Task: estimate the HISS result for TaV4Mo intermetallic in No. 65.
Answer: computed E_gap 0.00 eV

Q: What does HSE06 hybrid DFT give for MgZn6S6Se in R3m (at 1.5 GPa)?
A: The computed E_gap is 2.83 eV.

Q: What does HSE06 hybrid DFT give for B2 TiPd in No. 221?
A: The computed E_gap is 0.00 eV.

Task: estimate the rev-vdW-DF2 result for CuO2F in No. 20 (-3% biaxial strain in the (001) plane).
Answer: computed E_gap 0.00 eV

Q: What does HSE06 hybrid DFT give for MgHg2Te3 (magnesium mercury telluride) in No. 164 (on the lattice of CdHg2Te3)?
A: The computed E_gap is 0.00 eV.

Task: estimate the HSE03 result for NiPt3Si8 (nickel platinum silicide) in No. 221 (+2.4% biaxial strain in the (110) plane).
Answer: computed E_gap 0.00 eV

Task: estimate the DFT (PBEsol) result for AuBiTe in C2/c (remark: doubtful: it relaxed to a cell whose proportions differ from the given one's by over 8%).
Answer: computed E_gap 0.00 eV

Q: What does LMBJ give for CaAl2Te4 in I422?
A: The computed E_gap is 1.83 eV.

Task: estimate the HSE06+D3 result for HgGaCl4 (mercury gallium chloride) in No. 2.
Answer: computed E_gap 3.95 eV

Q: What does HSE06 hybrid DFT give for LaTaN2O in No. 69 (+0.75% biaxial strain in the (001) plane)?
A: The computed E_gap is 1.56 eV.
Measurements on unstrained LaTaN2O (alloy, C2/m) find a band gap of 1.9 eV (optical measurement).

Q: What does PBEsol+DMFT give for LaCoIn5 intermetallic in No. 123?
A: The computed E_gap is 0.00 eV.

Task: estimate the AM05 result for Lu6Se5 (lutetium selenide) in No. 12.
Answer: computed E_gap 0.00 eV